Relaxed structures from a DFT study of Cu on Bi's site in Bi2Se3 (R-3m)

They can include metastable forms and reference structures, such as a clean host or a free molecule. Learned potentials proposed many of the starting structures, and made any amorphous part.

A periodic cell (Bi19CuSe30, charge -2), relaxed in r2SCAN+rVV10 with forces of up to 0.10 eV/Å left:
50
Lattice="-10.3616 3.5894 0 -4.1447 -4.7858 -9.76 -6.217 -5.9823 9.76" pbc="T T T"
Bi -12.438 -2.395 -7.879
Bi -8.287 -2.382 -7.869
Se -12.425 0.026 -6.35
Se -14.51 -3.584 -6.316
Se -10.346 -3.588 -6.344
Se -6.226 -3.593 -6.346
Se -16.589 -4.786 -3.485
Se -12.433 -4.793 -3.489
Se -8.289 -4.8 -3.467
Se -14.523 -1.213 -3.491
Se -10.394 -1.217 -3.47
Se -6.22 -1.222 -3.477
Bi -18.67 -6.013 -1.95
Bi -10.365 -5.982 -1.939
Bi -6.204 -5.985 -1.917
Bi -14.517 -5.933 -1.904
Bi -12.428 -2.387 -1.924
Bi -8.238 -2.422 -1.874
Bi -4.152 -2.409 -1.922
Bi -10.418 1.141 -1.891
Se -14.52 -3.63 -0.069
Se -16.585 -7.179 -0.035
Se -12.441 -7.177 -0.038
Se -8.293 -7.183 -0.023
Se -10.37 -3.588 -0.024
Se -6.231 -3.586 -0.042
Se -12.434 -0.007 -0.046
Se -8.286 0.002 -0.031
Se -4.147 0.002 -0.021
Bi -10.366 -8.362 1.886
Bi -8.201 -4.788 1.922
Bi -16.53 -4.695 1.914
Bi -12.46 -4.695 1.916
Bi -6.186 -1.273 1.908
Bi -2.122 -1.268 1.898
Bi -10.44 -1.207 1.906
Cu -14.511 -1.161 3.03
Se -10.361 -5.95 3.413
Se -6.143 -5.929 3.438
Se -8.292 -2.387 3.446
Se -4.139 -2.433 3.431
Se -12.489 -2.332 3.419
Se -14.498 -5.947 3.462
Se -8.316 -7.21 6.278
Se -14.51 -3.59 6.251
Se -10.364 -3.633 6.256
Se -6.228 -3.598 6.258
Bi -12.459 -4.766 7.793
Bi -8.32 -4.785 7.798
Se -16.571 -2.398 9.733

A periodic cell (Bi19CuSe30), relaxed in r2SCAN+rVV10 with forces of up to 0.12 eV/Å left:
50
Lattice="-10.3616 3.5894 0 -4.1447 -4.7858 -9.76 -6.217 -5.9823 9.76" pbc="T T T"
Bi -12.444 -2.373 -7.83
Bi -8.287 -2.385 -7.823
Se -14.512 -3.577 -6.263
Se -10.363 -3.54 -6.265
Se -6.203 -3.545 -6.265
Se -12.38 0.07 -6.305
Se -16.608 -4.82 -3.519
Se -12.43 -4.803 -3.519
Se -8.278 -4.768 -3.467
Se -14.466 -1.216 -3.509
Se -6.231 -1.234 -3.463
Se -10.261 -1.243 -3.414
Bi -14.527 -5.987 -1.966
Bi -10.376 -6.001 -1.952
Bi -6.195 -6.031 -1.968
Bi -18.694 -5.979 -1.907
Bi -12.441 -2.446 -1.928
Bi -8.267 -2.42 -1.885
Bi -4.124 -2.414 -1.936
Bi -10.316 1.206 -1.865
Se -14.485 -3.693 -0.131
Se -16.579 -7.169 -0.018
Se -12.438 -7.174 -0.024
Se -8.277 -7.176 -0.036
Se -10.344 -3.604 0.001
Se -8.328 0.001 0.041
Se -4.165 -0.016 -0.009
Se -5.921 -3.76 0.209
Se -12.723 -0.177 0.218
Cu -14.501 -1.156 1.606
Bi -16.519 -4.736 1.847
Bi -10.353 -8.341 1.938
Bi -8.229 -4.752 1.927
Bi -12.474 -4.748 1.857
Bi -10.41 -1.174 1.921
Bi -6.145 -1.223 2.047
Bi -2.15 -1.219 2.03
Se -5.777 -5.724 3.099
Se -12.868 -2.154 3.103
Se -14.501 -5.955 3.453
Se -10.356 -5.942 3.462
Se -8.317 -2.397 3.508
Se -4.138 -2.347 3.522
Se -10.44 -3.683 6.219
Se -8.251 -7.216 6.277
Se -14.584 -3.64 6.296
Se -6.247 -3.621 6.256
Bi -8.328 -4.796 7.806
Bi -12.434 -4.815 7.856
Se -6.23 -5.969 9.74

A periodic cell (Bi19CuSe30, atomic moments summing to 1.4 μB), relaxed in r2SCAN+rVV10 with forces of up to 0.11 eV/Å left:
50
Lattice="-10.3616 3.5894 0 -4.1447 -4.7858 -9.76 -6.217 -5.9823 9.76" pbc="T T T"
Bi -12.43 -2.409 -7.804
Bi -8.304 -2.415 -7.814
Se -14.534 -3.597 -6.288
Se -10.351 -3.618 -6.266
Se -6.249 -3.624 -6.272
Se -12.429 0.012 -6.251
Se -16.592 -4.8 -3.477
Se -12.465 -4.8 -3.461
Se -8.294 -4.811 -3.467
Se -14.509 -1.223 -3.474
Se -6.234 -1.204 -3.469
Se -10.31 -1.245 -3.44
Bi -18.671 -5.998 -1.932
Bi -14.528 -5.963 -1.899
Bi -10.373 -5.999 -1.908
Bi -6.229 -6 -1.908
Bi -12.437 -2.407 -1.897
Bi -8.28 -2.414 -1.896
Bi -4.142 -2.395 -1.942
Bi -10.385 1.187 -1.892
Se -16.602 -7.181 0.013
Se -12.446 -7.189 0.005
Se -8.309 -7.194 0.011
Se -10.356 -3.598 0.004
Se -12.444 0.002 -0.039
Se -8.309 -0.003 -0.003
Se -4.159 -0.006 -0.009
Se -0.024 -0.005 0.006
Se -6.011 -3.715 0.13
Se -14.508 -3.377 0.128
Cu -14.602 -1.247 1.706
Bi -16.571 -4.759 1.948
Bi -12.477 -4.737 1.933
Bi -6.209 -1.285 1.926
Bi -2.118 -1.275 1.897
Bi -10.438 -1.209 1.912
Bi -10.387 -8.378 1.982
Bi -8.267 -4.8 1.958
Se -4.163 -2.778 3.182
Se -12.78 -2.207 3.183
Se -5.978 -5.849 3.288
Se -14.51 -5.967 3.49
Se -10.369 -5.948 3.517
Se -8.32 -2.397 3.48
Se -8.281 -7.179 6.254
Se -14.508 -3.588 6.263
Se -6.227 -3.596 6.272
Se -10.397 -3.52 6.283
Bi -12.47 -4.765 7.836
Bi -8.305 -4.769 7.828

A periodic cell (Bi19CuSe30, charge -1, atomic moments summing to 0.8 μB), relaxed in r2SCAN+rVV10 with forces of up to 0.10 eV/Å left:
50
Lattice="-10.3616 3.5894 0 -4.1447 -4.7858 -9.76 -6.217 -5.9823 9.76" pbc="T T T"
Bi -12.438 -2.379 -7.833
Bi -8.291 -2.386 -7.834
Se -14.518 -3.589 -6.284
Se -10.352 -3.566 -6.28
Se -6.223 -3.572 -6.283
Se -12.4 0.05 -6.299
Se -16.602 -4.804 -3.503
Se -12.437 -4.798 -3.499
Se -8.279 -4.787 -3.476
Se -14.486 -1.217 -3.498
Se -6.224 -1.231 -3.469
Se -10.293 -1.234 -3.421
Bi -18.686 -5.988 -1.922
Bi -14.528 -5.954 -1.929
Bi -10.371 -5.993 -1.949
Bi -6.199 -6.005 -1.936
Bi -12.431 -2.414 -1.904
Bi -8.246 -2.422 -1.876
Bi -4.129 -2.409 -1.933
Bi -10.367 1.18 -1.861
Se -14.495 -3.644 -0.085
Se -16.586 -7.184 -0.024
Se -12.435 -7.186 -0.029
Se -8.291 -7.183 -0.024
Se -10.346 -3.605 -0.01
Se -8.308 -0.002 0.013
Se -4.155 -0.005 -0.015
Se -5.996 -3.702 0.133
Se -12.641 -0.123 0.132
Cu -14.496 -1.064 1.758
Bi -10.361 -8.348 1.938
Bi -8.195 -4.778 1.931
Bi -16.523 -4.705 1.889
Bi -12.458 -4.717 1.898
Bi -10.433 -1.205 1.922
Bi -6.165 -1.246 1.977
Bi -2.135 -1.237 1.961
Se -5.863 -5.794 3.18
Se -12.767 -2.213 3.18
Se -4.138 -2.485 3.383
Se -14.498 -5.954 3.46
Se -10.347 -5.947 3.467
Se -8.298 -2.405 3.488
Se -10.414 -3.638 6.235
Se -8.26 -7.212 6.271
Se -14.58 -3.633 6.296
Se -6.234 -3.61 6.251
Bi -12.446 -4.788 7.838
Bi -8.326 -4.779 7.799
Se -6.22 -5.971 9.746

A periodic cell (Bi19CuSe30), relaxed in r2SCAN+rVV10:
50
Lattice="-10.3616 3.5894 0 -4.1447 -4.7858 -9.76 -6.217 -5.9823 9.76" pbc="T T T"
Bi -12.443 -2.432 -7.866
Bi -8.275 -2.397 -7.846
Se -14.489 -3.572 -6.269
Se -10.331 -3.597 -6.314
Se -6.194 -3.556 -6.288
Se -12.459 -0.053 -6.308
Se -16.573 -4.777 -3.503
Se -8.277 -4.777 -3.498
Se -12.412 -4.742 -3.465
Se -14.496 -1.225 -3.459
Se -10.357 -1.192 -3.479
Se -6.203 -1.186 -3.476
Bi -10.257 1.207 -1.985
Bi -6.226 -6.004 -1.935
Bi -18.636 -5.942 -1.9
Bi -14.501 -5.862 -1.878
Bi -10.339 -5.913 -1.917
Bi -12.429 -2.362 -1.863
Bi -8.259 -2.388 -1.922
Bi -4.241 -2.483 -1.832
Se -12.426 -7.211 -0.054
Se -6.08 -3.536 -0.117
Se -8.32 0.046 -0.091
Se -10.336 -10.728 -0.016
Se -8.265 -7.152 0.016
Se -16.562 -7.091 0.043
Se -14.541 -3.552 -0.007
Se -12.469 0.009 -0.011
Se -4.099 0.007 -0.024
Se -10.275 -3.594 0.064
Bi -10.379 -8.387 1.876
Bi -12.531 -4.653 1.867
Bi -6.136 -1.225 1.89
Bi -2.081 -1.202 1.939
Bi -16.615 -4.818 2.009
Bi -10.387 -1.211 1.971
Bi -8.36 -4.837 2.129
Cu -13.518 -0.593 2.148
Se -4.148 -2.448 3.388
Se -12.534 -2.319 3.395
Se -14.494 -5.966 3.478
Se -10.454 -5.922 3.464
Se -8.26 -2.364 3.485
Se -6.6 -6.195 4.049
Se -7.972 -6.977 5.828
Se -14.411 -3.573 6.279
Se -10.343 -3.541 6.257
Se -6.165 -3.492 6.265
Bi -8.245 -4.663 7.731
Bi -12.359 -4.774 7.822

A periodic cell (Bi19CuSe30), relaxed in r2SCAN+rVV10 with forces of up to 0.12 eV/Å left:
50
Lattice="-10.3616 3.5894 0 -4.1447 -4.7858 -9.76 -6.217 -5.9823 9.76" pbc="T T T"
Bi -12.437 -2.368 -7.801
Bi -8.284 -2.384 -7.793
Se -12.378 0.073 -6.275
Se -14.511 -3.57 -6.237
Se -10.357 -3.54 -6.233
Se -6.204 -3.549 -6.233
Se -16.605 -4.811 -3.491
Se -12.428 -4.799 -3.488
Se -14.467 -1.212 -3.475
Se -8.277 -4.772 -3.445
Se -10.264 -1.24 -3.39
Se -6.232 -1.232 -3.434
Bi -18.686 -5.971 -1.882
Bi -14.525 -5.98 -1.934
Bi -10.372 -5.995 -1.922
Bi -6.194 -6.023 -1.933
Bi -12.441 -2.441 -1.892
Bi -8.273 -2.415 -1.863
Bi -4.126 -2.408 -1.9
Bi -10.32 1.213 -1.841
Se -14.483 -3.695 -0.102
Se -10.37 -10.755 0.009
Se -16.579 -7.168 0.012
Se -12.435 -7.17 0.009
Se -8.278 -7.174 -0.002
Se -10.342 -3.601 0.03
Se -4.164 -0.011 0.021
Se -8.324 0.005 0.063
Se -5.924 -3.752 0.243
Se -12.722 -0.171 0.25
Cu -14.502 -1.074 1.705
Bi -16.518 -4.729 1.881
Bi -12.475 -4.74 1.884
Bi -10.352 -8.337 1.969
Bi -8.23 -4.749 1.962
Bi -10.412 -1.172 1.952
Bi -2.142 -1.21 2.047
Bi -6.151 -1.216 2.065
Se -5.786 -5.723 3.145
Se -12.863 -2.147 3.146
Se -14.499 -5.952 3.481
Se -10.358 -5.941 3.494
Se -8.315 -2.392 3.539
Se -4.136 -2.383 3.514
Se -10.434 -3.678 6.245
Se -8.253 -7.212 6.305
Se -14.58 -3.635 6.324
Se -6.246 -3.615 6.285
Bi -8.329 -4.791 7.831
Bi -12.429 -4.809 7.88

A periodic cell (Bi19CuSe30, charge -1, atomic moments summing to 0.8 μB), relaxed in r2SCAN+rVV10 with forces of up to 0.11 eV/Å left:
50
Lattice="-10.3616 3.5894 0 -4.1447 -4.7858 -9.76 -6.217 -5.9823 9.76" pbc="T T T"
Bi -12.431 -2.386 -7.817
Bi -8.289 -2.386 -7.816
Se -14.511 -3.579 -6.272
Se -10.344 -3.566 -6.256
Se -6.219 -3.582 -6.271
Se -12.406 0.039 -6.277
Se -16.584 -4.773 -3.473
Se -12.427 -4.798 -3.476
Se -14.484 -1.215 -3.462
Se -8.27 -4.793 -3.444
Se -10.271 -1.254 -3.402
Se -6.226 -1.247 -3.437
Bi -18.666 -5.997 -1.925
Bi -14.517 -5.951 -1.908
Bi -10.366 -5.996 -1.921
Bi -6.191 -5.996 -1.887
Bi -12.423 -2.414 -1.874
Bi -8.263 -2.417 -1.854
Bi -4.129 -2.413 -1.885
Bi -10.38 1.178 -1.83
Se -14.488 -3.657 -0.066
Se -10.35 -10.757 -0.002
Se -16.579 -7.195 -0.01
Se -12.433 -7.177 -0.001
Se -8.288 -7.179 0.01
Se -10.352 -3.606 0.02
Se -12.466 -0.034 0.024
Se -8.307 -0.01 0.036
Se -4.147 -0.003 0.014
Se -5.933 -3.734 0.255
Bi -16.547 -4.728 1.92
Bi -12.491 -4.692 1.925
Bi -10.461 -1.19 1.936
Bi -2.116 -1.224 1.946
Bi -10.367 -8.337 1.957
Bi -8.225 -4.783 1.977
Bi -6.186 -1.239 1.992
Cu -14.657 -1.005 2.036
Se -12.819 -2.167 3.206
Se -5.99 -5.887 3.315
Se -4.117 -2.473 3.397
Se -14.504 -5.958 3.487
Se -10.369 -5.948 3.492
Se -8.304 -2.392 3.51
Se -10.4 -3.642 6.248
Se -8.277 -7.218 6.298
Se -14.516 -3.599 6.289
Se -6.229 -3.611 6.271
Bi -12.449 -4.774 7.832
Bi -8.328 -4.785 7.817

A periodic cell (Bi19CuSe30), relaxed in r2SCAN+rVV10 with forces of up to 0.16 eV/Å left:
50
Lattice="-10.3616 3.5894 0 -4.1447 -4.7858 -9.76 -6.217 -5.9823 9.76" pbc="T T T"
Bi -12.435 -2.371 -7.827
Bi -8.285 -2.386 -7.822
Se -14.51 -3.574 -6.268
Se -6.209 -3.556 -6.265
Se -10.355 -3.548 -6.261
Se -12.379 0.068 -6.306
Se -16.608 -4.819 -3.519
Se -12.427 -4.804 -3.516
Se -8.276 -4.782 -3.471
Se -14.467 -1.222 -3.505
Se -6.234 -1.239 -3.466
Se -10.268 -1.244 -3.42
Bi -14.525 -5.987 -1.962
Bi -6.194 -6.03 -1.958
Bi -18.686 -5.979 -1.912
Bi -10.372 -6.004 -1.948
Bi -12.439 -2.446 -1.925
Bi -8.269 -2.422 -1.889
Bi -4.13 -2.414 -1.934
Bi -10.326 1.205 -1.868
Se -14.486 -3.707 -0.134
Se -16.578 -7.174 -0.019
Se -12.437 -7.179 -0.021
Se -8.279 -7.181 -0.03
Se -10.339 -3.607 0.001
Se -8.328 -0.003 0.034
Se -4.164 -0.019 -0.009
Se -5.94 -3.747 0.198
Se -12.717 -0.167 0.216
Cu -14.507 -1.028 1.703
Bi -16.511 -4.73 1.848
Bi -10.354 -8.342 1.942
Bi -8.229 -4.754 1.932
Bi -12.476 -4.742 1.855
Bi -10.412 -1.174 1.926
Bi -6.162 -1.216 2.025
Bi -2.136 -1.213 2.007
Se -5.785 -5.724 3.116
Se -12.865 -2.151 3.118
Se -14.498 -5.957 3.453
Se -10.358 -5.946 3.463
Se -8.314 -2.398 3.507
Se -4.142 -2.416 3.45
Se -10.436 -3.686 6.215
Se -8.253 -7.218 6.276
Se -14.583 -3.642 6.295
Se -6.244 -3.622 6.256
Bi -12.432 -4.813 7.848
Bi -8.328 -4.795 7.803
Se -6.227 -5.976 9.743

A periodic cell (Bi19CuSe30, charge -1, atomic moments summing to 0.7 μB), relaxed in r2SCAN+rVV10:
50
Lattice="-10.3616 3.5894 0 -4.1447 -4.7858 -9.76 -6.217 -5.9823 9.76" pbc="T T T"
Bi -12.425 -2.391 -7.858
Bi -8.287 -2.402 -7.839
Se -14.507 -3.591 -6.299
Se -10.344 -3.609 -6.314
Se -6.235 -3.614 -6.312
Se -12.418 0.021 -6.327
Se -16.595 -4.772 -3.487
Se -12.437 -4.779 -3.502
Se -8.297 -4.802 -3.49
Se -14.525 -1.194 -3.502
Se -10.386 -1.2 -3.494
Se -6.21 -1.203 -3.5
Bi -18.671 -5.995 -1.95
Bi -10.372 -5.972 -1.952
Bi -6.215 -5.97 -1.919
Bi -14.515 -5.907 -1.892
Bi -12.43 -2.368 -1.943
Bi -8.231 -2.408 -1.889
Bi -4.154 -2.394 -1.928
Bi -10.424 1.148 -1.898
Se -16.592 -7.16 -0.013
Se -12.448 -7.176 -0.025
Se -8.296 -7.176 -0.007
Se -14.514 -3.588 -0.041
Se -10.371 -3.583 -0.024
Se -6.228 -3.584 -0.046
Se -12.431 -0.005 -0.049
Se -8.286 -0.003 -0.026
Se -4.149 0.009 -0.003
Se -10.361 3.583 -0.007
Bi -10.371 -8.386 1.91
Bi -8.243 -4.777 1.91
Bi -16.527 -4.698 1.902
Bi -12.458 -4.721 1.896
Bi -6.195 -1.292 1.901
Bi -2.103 -1.289 1.893
Bi -10.398 -1.186 1.881
Cu -14.496 -1.297 2.981
Se -10.368 -5.957 3.429
Se -4.149 -2.554 3.387
Se -12.447 -2.337 3.424
Se -14.496 -5.933 3.467
Se -6.193 -5.906 3.467
Se -8.306 -2.385 3.454
Se -8.311 -7.199 6.251
Se -14.494 -3.575 6.258
Se -10.359 -3.608 6.254
Se -6.24 -3.588 6.254
Bi -12.438 -4.752 7.786
Bi -8.319 -4.781 7.793

A periodic cell (Bi37CuSe57, charge -1, atomic moments summing to 0.8 μB), relaxed in r2SCAN+rVV10:
95
Lattice="-4.1447 9.5717 -9.76 -14.5063 3.5894 0 -4.1447 11.9646 9.76" pbc="T T T"
Bi -8.293 11.973 -7.851
Bi -16.587 11.975 -7.842
Bi -12.432 11.989 -7.844
Se -4.143 7.181 -6.294
Se -14.501 10.786 -6.297
Se -10.356 10.783 -6.302
Se -6.219 10.775 -6.303
Se -16.58 14.367 -6.296
Se -12.389 14.39 -6.322
Se -8.287 14.375 -6.308
Se -10.363 5.99 -3.462
Se -6.219 5.99 -3.474
Se -16.556 9.58 -3.474
Se -12.422 9.581 -3.458
Se -4.13 9.581 -3.457
Se -8.298 16.741 -3.452
Se -8.267 9.583 -3.44
Se -10.283 13.121 -3.407
Se -14.491 13.163 -3.429
Se -6.213 13.151 -3.435
Se -16.578 16.732 -3.431
Se -12.475 16.703 -3.438
Bi -12.436 4.789 -1.92
Bi -8.276 4.788 -1.927
Bi -4.13 4.821 -1.918
Bi -14.495 8.363 -1.925
Bi -10.344 8.384 -1.911
Bi -6.179 8.373 -1.899
Bi -8.236 11.942 -1.85
Bi -16.57 11.955 -1.905
Bi -12.405 11.953 -1.885
Bi -18.645 15.549 -1.883
Bi -14.535 15.533 -1.86
Bi -10.345 15.535 -1.873
Bi -6.221 15.558 -1.895
Bi -16.578 19.145 -1.901
Bi -12.443 19.124 -1.908
Bi -8.299 19.147 -1.922
Se -4.136 7.12 -0.075
Se -0.002 0.004 0.004
Se -10.361 3.59 -0.005
Se -6.208 3.59 -0.018
Se -2.071 3.58 -0.023
Se -12.43 7.177 -0.003
Se -8.28 7.176 -0.01
Se -14.491 10.758 -0.003
Se -10.346 10.76 0.016
Se -12.428 14.348 0.027
Se -8.303 14.358 0.021
Se -18.66 17.949 0.015
Se -10.371 17.94 0.016
Se -14.509 17.961 0.009
Se -20.732 21.535 0.011
Se -16.585 21.538 0.006
Se -12.435 21.53 -0.003
Se -6.014 10.647 0.146
Se -16.76 14.251 0.139
Cu -4.138 9.706 1.784
Bi -14.517 6.002 1.915
Bi -10.352 5.99 1.934
Bi -6.158 6.061 1.888
Bi -16.631 9.641 1.888
Bi -8.203 9.573 1.925
Bi -14.599 13.149 1.929
Bi -12.47 16.732 1.936
Bi -8.293 16.731 1.936
Bi -18.661 20.342 1.935
Bi -14.534 20.333 1.924
Bi -10.368 20.335 1.917
Bi -12.428 9.56 1.952
Bi -10.371 13.132 1.955
Bi -6.159 13.111 1.981
Bi -16.664 16.708 1.985
Se -5.894 8.549 3.198
Se -16.902 12.13 3.177
Se -18.657 15.455 3.392
Se -14.535 8.402 3.45
Se -10.327 8.366 3.469
Se -12.463 11.946 3.479
Se -8.267 11.938 3.489
Se -14.539 15.534 3.484
Se -10.374 15.541 3.477
Se -6.213 15.55 3.482
Se -12.442 19.145 3.464
Se -16.59 19.152 3.485
Se -10.372 10.746 6.302
Se -6.221 10.744 6.282
Se -14.528 10.769 6.307
Se -8.292 14.314 6.273
Se -16.589 14.356 6.294
Se -12.44 14.354 6.291
Se -18.648 17.942 6.282
Bi -14.507 13.168 7.844
Bi -10.342 13.166 7.829
Bi -6.228 13.159 7.819

A periodic cell (Bi37CuSe57, charge -2), relaxed in r2SCAN+rVV10:
95
Lattice="-4.1447 9.5717 -9.76 -14.5063 3.5894 0 -4.1447 11.9646 9.76" pbc="T T T"
Se -18.648 13.161 -9.745
Bi -16.583 11.967 -7.821
Bi -12.428 11.988 -7.821
Bi -8.293 11.985 -7.832
Se -4.147 7.171 -6.273
Se -14.503 10.773 -6.266
Se -10.362 10.776 -6.273
Se -6.223 10.78 -6.274
Se -16.587 14.368 -6.27
Se -12.423 14.385 -6.281
Se -8.29 14.386 -6.254
Se -10.359 5.983 -3.478
Se -6.216 5.992 -3.472
Se -16.576 9.585 -3.473
Se -12.431 9.576 -3.487
Se -8.28 9.572 -3.473
Se -4.143 9.578 -3.48
Se -14.521 13.165 -3.47
Se -10.375 13.173 -3.49
Se -6.205 13.162 -3.472
Se -16.587 16.748 -3.465
Se -12.438 16.757 -3.473
Se -8.28 16.757 -3.483
Bi -12.437 4.793 -1.924
Bi -8.274 4.791 -1.922
Bi -4.139 4.861 -1.864
Bi -14.507 8.384 -1.923
Bi -10.35 8.392 -1.926
Bi -6.192 8.393 -1.891
Bi -8.234 11.942 -1.867
Bi -16.581 11.979 -1.894
Bi -12.41 11.982 -1.934
Bi -18.647 15.541 -1.891
Bi -14.558 15.523 -1.866
Bi -10.384 15.537 -1.944
Bi -6.226 15.55 -1.924
Bi -16.572 19.142 -1.92
Bi -12.44 19.11 -1.938
Bi -8.299 19.142 -1.924
Se -10.364 3.589 0.005
Se -6.22 3.584 -0.003
Se -2.072 3.589 0
Se -12.437 7.181 0
Se -8.293 7.175 -0.007
Se -4.149 7.177 -0.03
Se -14.507 10.769 0.001
Se -10.365 10.771 -0.009
Se -6.226 10.77 -0.033
Se -16.581 14.356 -0.02
Se -12.421 14.357 0.005
Se -8.29 14.361 0.002
Se -18.651 17.948 0.01
Se -14.499 17.953 0.013
Se -10.362 17.95 0.02
Se -20.721 21.537 0.014
Se -16.581 21.536 0.016
Se -12.433 21.547 0.02
Bi -14.516 6.01 1.933
Bi -10.351 5.995 1.945
Bi -12.424 9.578 1.94
Bi -16.621 9.669 1.949
Bi -14.611 13.147 1.946
Bi -10.366 13.14 1.927
Bi -6.167 13.071 1.948
Bi -12.457 16.729 1.926
Bi -8.283 16.718 1.931
Bi -18.651 20.326 1.947
Bi -14.528 20.322 1.934
Bi -10.368 20.333 1.929
Bi -6.166 6.082 1.955
Bi -8.186 9.565 1.953
Bi -16.647 16.655 1.952
Cu -4.139 9.574 3.042
Se -14.518 8.403 3.475
Se -10.339 8.383 3.48
Se -6.152 8.415 3.471
Se -8.277 11.945 3.5
Se -16.633 12.002 3.48
Se -12.449 11.968 3.475
Se -18.655 15.484 3.48
Se -14.526 15.538 3.502
Se -10.367 15.538 3.486
Se -6.215 15.523 3.482
Se -16.587 19.116 3.485
Se -12.441 19.133 3.487
Se -14.499 10.768 6.287
Se -10.362 10.758 6.277
Se -6.207 10.763 6.282
Se -8.288 14.342 6.282
Se -16.574 14.357 6.287
Se -12.429 14.354 6.278
Se -18.649 17.952 6.279
Bi -14.497 13.159 7.84
Bi -10.336 13.174 7.835
Bi -6.235 13.177 7.83

A periodic cell (Bi37CuSe57, charge -1, atomic moments summing to 0.7 μB), relaxed in r2SCAN+rVV10:
95
Lattice="-4.1447 9.5717 -9.76 -14.5063 3.5894 0 -4.1447 11.9646 9.76" pbc="T T T"
Se -4.145 9.574 -9.753
Bi -16.582 11.978 -7.829
Bi -12.423 11.996 -7.83
Bi -8.291 11.977 -7.842
Se -4.146 7.183 -6.272
Se -14.497 10.79 -6.273
Se -10.356 10.779 -6.281
Se -6.221 10.778 -6.279
Se -16.582 14.37 -6.272
Se -12.395 14.396 -6.28
Se -8.282 14.377 -6.289
Se -10.361 5.984 -3.486
Se -6.219 5.988 -3.495
Se -16.56 9.582 -3.495
Se -12.422 9.578 -3.482
Se -8.268 9.581 -3.461
Se -4.131 9.579 -3.481
Se -6.212 13.147 -3.453
Se -14.488 13.165 -3.459
Se -16.573 16.734 -3.456
Se -8.303 16.741 -3.475
Se -10.285 13.123 -3.431
Se -12.472 16.705 -3.44
Bi -12.439 4.786 -1.933
Bi -8.279 4.785 -1.938
Bi -4.135 4.822 -1.922
Bi -14.503 8.362 -1.937
Bi -10.352 8.377 -1.923
Bi -6.186 8.371 -1.909
Bi -12.411 11.947 -1.895
Bi -8.244 11.942 -1.869
Bi -16.573 11.958 -1.913
Bi -18.643 15.544 -1.892
Bi -14.526 15.532 -1.885
Bi -10.346 15.533 -1.877
Bi -6.229 15.558 -1.909
Bi -16.584 19.149 -1.916
Bi -12.452 19.124 -1.914
Bi -8.304 19.142 -1.936
Se -4.133 7.126 -0.075
Se -10.359 3.59 -0.003
Se -6.21 3.582 -0.024
Se -2.069 3.576 -0.024
Se -12.429 7.177 -0.002
Se -8.286 7.173 -0.014
Se -14.486 10.762 -0.004
Se -10.348 10.76 0.012
Se -12.436 14.348 0.023
Se -8.304 14.356 0.018
Se -10.372 17.94 0.017
Se -18.66 17.952 0.011
Se -14.511 17.954 0.001
Se -20.729 21.534 0.014
Se -16.585 21.539 0.008
Se -12.434 21.534 -0.003
Se -16.767 14.245 0.144
Se -6.006 10.645 0.151
Cu -4.14 9.708 1.813
Bi -14.515 6.008 1.927
Bi -6.156 6.059 1.894
Bi -16.626 9.643 1.896
Bi -8.19 9.572 1.934
Bi -14.604 13.157 1.933
Bi -12.462 16.736 1.945
Bi -8.287 16.732 1.948
Bi -18.653 20.347 1.948
Bi -14.527 20.333 1.931
Bi -10.366 20.34 1.93
Bi -10.346 5.995 1.95
Bi -12.421 9.567 1.967
Bi -10.373 13.136 1.964
Bi -6.154 13.115 1.993
Bi -16.656 16.708 1.986
Se -5.899 8.539 3.207
Se -16.899 12.131 3.205
Se -18.653 15.466 3.42
Se -14.53 8.406 3.48
Se -10.325 8.364 3.501
Se -8.274 11.938 3.506
Se -12.469 11.951 3.503
Se -14.536 15.539 3.503
Se -10.374 15.544 3.5
Se -6.215 15.556 3.507
Se -12.443 19.145 3.488
Se -16.586 19.152 3.503
Se -8.291 14.308 6.249
Se -10.373 10.744 6.275
Se -6.222 10.731 6.265
Se -14.533 10.771 6.275
Se -16.587 14.348 6.271
Se -12.439 14.35 6.268
Se -18.647 17.939 6.259
Bi -14.511 13.165 7.832
Bi -10.346 13.164 7.816
Bi -6.234 13.152 7.802

A periodic cell (Bi19CuSe30, charge -2), relaxed in r2SCAN+rVV10:
50
Lattice="-10.3616 3.5894 0 -4.1447 -4.7858 -9.76 -6.217 -5.9823 9.76" pbc="T T T"
Bi -12.441 -2.423 -7.851
Bi -8.291 -2.389 -7.828
Se -14.515 -3.61 -6.292
Se -10.35 -3.582 -6.293
Se -6.234 -3.584 -6.295
Se -12.452 -0.01 -6.294
Se -16.559 -4.767 -3.47
Se -12.448 -4.786 -3.475
Se -8.285 -4.801 -3.484
Se -14.526 -1.186 -3.482
Se -10.405 -1.198 -3.486
Se -6.205 -1.184 -3.481
Bi -18.663 -6.007 -1.942
Bi -10.359 -5.976 -1.946
Bi -6.192 -5.972 -1.882
Bi -14.519 -5.923 -1.872
Bi -12.434 -2.366 -1.905
Bi -8.238 -2.418 -1.89
Bi -4.144 -2.384 -1.915
Bi -10.415 1.14 -1.893
Se -8.29 0.021 -0.052
Se -16.591 -7.169 -0.004
Se -12.427 -7.178 -0.009
Se -8.292 -7.179 -0.003
Se -10.365 -3.587 -0.033
Se -6.244 -3.563 -0.046
Se -12.411 0.014 -0.05
Se -4.139 0.023 -0.002
Se -14.514 -3.441 0.074
Bi -10.374 -8.393 1.913
Bi -8.199 -4.793 1.915
Bi -2.164 -1.292 1.945
Bi -10.41 -1.22 1.892
Bi -16.571 -4.734 1.974
Bi -12.406 -4.744 1.968
Bi -6.139 -1.292 1.953
Cu -14.513 -2.148 2.311
Se -4.143 -2.538 3.336
Se -12.452 -2.363 3.417
Se -14.491 -5.956 3.501
Se -10.327 -5.97 3.459
Se -6.177 -5.957 3.458
Se -8.283 -2.391 3.463
Se -14.489 -3.572 6.249
Se -8.321 -7.173 6.274
Se -6.216 -3.593 6.254
Se -10.351 -3.531 6.295
Bi -8.296 -4.771 7.826
Bi -12.466 -4.748 7.815
Se -16.559 -2.379 9.731
